Task: estimate the r²SCAN result for the Vac_Zn[0] defect (next to 1 S and 3 Se) in Cd5Zn2S6Se (R3m, No. 160) (42-atom host supercell) (remark: doubtful: the moment doesn't fit the electron count, so bands are partly filled on this k-mesh).
Answer: calculated width of the largest electronic gap close to EF 1.162 eV and calculated E_LUMO − E_HOMO 0.000 eV

Q: What does HSE give for Au substituting for Zn (site 1 of 4) in HgZn4S2Te3 (Cm) (1 in 12)?
A: The calculated width of the largest electronic gap close to EF is 0.911 eV and the calculated E_LUMO − E_HOMO is 0.000 eV.

Experiment gives undoped Ga0.25Al0.75As (alloy, F-43m) a band gap of 2.0 eV (300 K, indirect, Schottky barrier photoresponse).
Q: What does GGA-PBEsol give for Pb substituting for Al (site 4 of 6) in GaAl3As4 (R3m) (1 in 18) (remark: doubtful)?
A: The calculated width of the largest electronic gap close to EF is 0.568 eV.

Task: estimate the LDA result for BaCaZnS3 (Cmcm, No. 63).
Answer: calculated width of the largest electronic gap close to EF 1.983 eV and calculated E_LUMO − E_HOMO 1.983 eV

Q: What does HSE give for a neutral Cl interstitial in Fr2TaSCl5 (I4mm) (36-atom cell)?
A: The calculated width of the largest electronic gap close to EF is 2.542 eV, the calculated E_LUMO − E_HOMO is 0.000 eV, the net spin magnetisation per cell is 1 Bohr magnetons and the largest single-site spin moment (m_max) is 0.557 Bohr magnetons.

Task: estimate the M05-2X result for a neutral O vacancy (next to 1 Bi and 3 Pb) in PbBiO2F (P21/m) (30-atom cell) (remark: doubtful).
Answer: calculated width of the largest electronic gap close to EF 3.084 eV

Task: estimate the optB88-vdW result for SrZrO3 (Pnma, No. 62).
Answer: calculated width of the largest electronic gap close to EF 3.729 eV and calculated E_LUMO − E_HOMO 3.729 eV

Q: What does HSE give for a neutral O vacancy (next to 1 Nb) in La2NbO5 (I4/m) (32-atom cell) (remark: doubtful: the moment doesn't fit the electron count, so bands are partly filled on this k-mesh)?
A: The calculated width of the largest electronic gap close to EF is 1.140 eV, the calculated E_LUMO − E_HOMO is 0.000 eV, the net spin magnetisation per cell is 1 Bohr magnetons and the largest single-site spin moment (m_max) is 0.374 Bohr magnetons.

In experiments on Hf2SSe3 (alloy, P-3m1), the band gap is 1.35 eV (300 K, optical absorption edge).
Task: estimate the B3LYP result for Hf2SSe3 (P3m1, No. 156).
Answer: calculated width of the largest electronic gap close to EF 1.621 eV and calculated E_LUMO − E_HOMO 1.621 eV

Task: estimate the HSE result for the Zn_Li defect (site 2 of 2) in defect antifluorite Li6CoO4 (site fraction 1/24).
Answer: calculated width of the largest electronic gap close to EF 2.871 eV, calculated E_LUMO − E_HOMO 2.871 eV, net spin magnetisation per cell 11 Bohr magnetons and largest single-site spin moment (m_max) 2.563 Bohr magnetons

Q: What does HSE give for a sheet of PdF4?
A: The calculated width of the largest electronic gap close to EF is 0.805 eV and the calculated E_LUMO − E_HOMO is 0.805 eV.

Task: estimate the GGA-PBEsol result for the Pb_Tl defect (6-fold site) in Tl2MoO4 (C2, No. 5) (site fraction 1/8).
Answer: calculated width of the largest electronic gap close to EF 2.592 eV and calculated E_LUMO − E_HOMO 0.000 eV

Q: What does HSE give for a neutral Se vacancy (site 3 of 4) in KCr5Se8 (C2/m) (28-atom cell)?
A: The calculated width of the largest electronic gap close to EF is 0.409 eV, the calculated E_LUMO − E_HOMO is 0.298 eV, the net spin magnetisation per cell is 32 Bohr magnetons and the largest single-site spin moment (m_max) is 3.547 Bohr magnetons.

Q: What does GGA-PBEsol give for the Vac_La[0] defect (next to 6 Se) in La4SSe5 (Immm, No. 71) (30-atom host supercell) (remark: doubtful: the moment doesn't fit the electron count, so bands are partly filled on this k-mesh)?
A: The calculated width of the largest electronic gap close to EF is 0.343 eV and the calculated E_LUMO − E_HOMO is 0.000 eV.

Task: estimate the DD-r²SCANH result for LiBiF4 (I41/a, No. 88).
Answer: calculated width of the largest electronic gap close to EF 8.254 eV and calculated E_LUMO − E_HOMO 8.254 eV

As measured, undoped CoI2O6 (P21) has a band gap of 3.7 eV (powder, optical absorption edge).
Q: What does HSE give for S substituting for O (site 1 of 6) in CoI2O6 (P21) (1 in 24)?
A: The calculated width of the largest electronic gap close to EF is 3.816 eV, the calculated E_LUMO − E_HOMO is 3.816 eV, the net spin magnetisation per cell is 12 Bohr magnetons and the largest single-site spin moment (m_max) is 2.715 Bohr magnetons.

Task: estimate the DD-RSH-CAM result for Rb2CoI4 (P21/m, No. 11).
Answer: calculated width of the largest electronic gap close to EF 5.405 eV, calculated E_LUMO − E_HOMO 5.405 eV and largest single-site spin moment (m_max) 2.780 Bohr magnetons

In experiments on undoped In2Te3 (F-43m), the band gap is 1.0 eV (298 K).
Task: estimate the GGA-PBEsol result for the Bi_Te defect (3-fold site) in In2Te3 (Cm, No. 8) (site fraction 1/21).
Answer: calculated width of the largest electronic gap close to EF 0.242 eV and calculated E_LUMO − E_HOMO 0.000 eV

Q: What does OFR2 give for the Tl_In defect in LaInPo2 (Amm2, No. 38) (site fraction 1/6)?
A: The calculated width of the largest electronic gap close to EF is 0.249 eV and the calculated E_LUMO − E_HOMO is 0.249 eV.

Task: estimate the r²SCAN result for BaYAgSSe2 (Cmcm, No. 63).
Answer: calculated width of the largest electronic gap close to EF 1.727 eV and calculated E_LUMO − E_HOMO 1.727 eV

Task: estimate the DD-RSH-CAM result for SrN6 (Fddd, No. 70).
Answer: calculated width of the largest electronic gap close to EF 6.871 eV and calculated E_LUMO − E_HOMO 6.871 eV

Q: What does BEEF-vdW give for HMnOCl (Cmc21, No. 36)?
A: The calculated width of the largest electronic gap close to EF is 2.322 eV and the calculated E_LUMO − E_HOMO is 2.322 eV.

Q: What does GW (G₀W₀@r²SCAN) give for ScCr2AlS6 (R3, No. 146)?
A: The calculated width of the largest electronic gap close to EF is 2.023 eV and the calculated E_LUMO − E_HOMO is 2.023 eV.

Measurements on Lu2Si2O7 (C2/m) find an optical gap of 7.15 eV (10 K, exciton peak in synchrotron VUV luminescence excitation).
Task: estimate the HSE03 result for Lu2Si2O7 (C2/m, No. 12).
Answer: calculated width of the largest electronic gap close to EF 6.245 eV and calculated E_LUMO − E_HOMO 6.245 eV

Task: estimate the LDA result for the Zn_Te[0] defect in Cd3ZnSe2Te2 (Amm2, No. 38) (32-atom host supercell).
Answer: calculated width of the largest electronic gap close to EF 0.376 eV and calculated E_LUMO − E_HOMO 0.376 eV

Q: What does r²SCAN+rVV10 give for Cu3Mo2O9 (P-1, No. 2)?
A: The calculated width of the largest electronic gap close to EF is 0.877 eV and the calculated E_LUMO − E_HOMO is 0.877 eV.

Q: What does DD-RSH-CAM give for the Se_Po[0] defect in Ba3Se2Po (P-3m1, No. 164) (24-atom host supercell)?
A: The calculated width of the largest electronic gap close to EF is 2.764 eV and the calculated E_LUMO − E_HOMO is 2.764 eV.

Q: What does rev-vdW-DF2 give for Mg5ZnN4 (Pmmn, No. 59)?
A: The calculated width of the largest electronic gap close to EF is 0.990 eV and the calculated E_LUMO − E_HOMO is 0.990 eV.

Q: What does HSE give for the Se_S[0] defect in BaLaCuS2Se (Cmcm, No. 63) (36-atom host supercell)?
A: The calculated width of the largest electronic gap close to EF is 2.136 eV and the calculated E_LUMO − E_HOMO is 2.136 eV.

Experiment gives undoped FeSi2 (β, Cmce) a band gap of 0.87 eV (pseudo-direct, approximate).
Task: estimate the MS-PBEl result for V substituting for Fe (site 2 of 2) in FeSi2 (Cmce) (1 in 16).
Answer: calculated width of the largest electronic gap close to EF 0.548 eV and calculated E_LUMO − E_HOMO 0.063 eV

Task: estimate the HISS result for a neutral S vacancy (next to 2 Mo and 1 W) in a sheet of ZrWMoS6 (27-atom cell) (remark: doubtful).
Answer: calculated width of the largest electronic gap close to EF 0.567 eV

Task: estimate the GGA-PBEsol result for the Se_Te[0] defect (site 2 of 3) in Zn6S2SeTe3 (Cm, No. 8) (36-atom host supercell).
Answer: calculated width of the largest electronic gap close to EF 0.616 eV and calculated E_LUMO − E_HOMO 0.616 eV